Computed values

GaAlN2 in P4/mmm, +1.5% uniaxial strain along [110] by revPBE+D3(BJ) => V/N 8.8 Å³/atom
MgPbS2 in P4/mmm by r2SCAN => enthalpy of mixing ΔH_mix from the Fm-3m end members PbS and MgS 196.3 meV/atom
A15 Nb3Sb by PBEsol => V/N 17.9 Å³/atom; vs experiment: volume 18.24 Å³/atom (diffraction)
WNbMo2 in P2/m, on the lattice of TaNbMo2 by LDA => density of electronic states g(E) within roughly 0.2 eV on either side of the Fermi level 0.471 states/eV per atom, ⟨vF⟩ 7.257 10⁵ m/s
CdO in Fm-3m by PBE+D3(BJ) => V/N 13.4 Å³/atom; vs experiment: volume 12.94 Å³/atom (diffraction)
bct indium by PBEsol => 300 K lattice-scattering resistivity in the basal plane 7.558 μΩ-cm, c-axis electron-phonon resistivity at room temperature 8.079 μΩ-cm, electron-phonon coupling strength λ 0.926, electronic mean free path ℓ at room temperature 9.433 nm; vs experiment: resistivity 8.33 μΩ cm (in the basal plane, 298 K), resistivity 8 μΩ cm (tetragonal, single crystal, along c, 298 K), electron–phonon coupling constant 0.81
Mg8Pb3Ge in Pm-3m by PBEsol => V/N 25.2 Å³/atom
ordered Rb0.5K0.5F in P4/mmm by PBE => transverse elastic wave velocity in the polycrystal 2.187 km/s, θD from elastic constants 258.8 K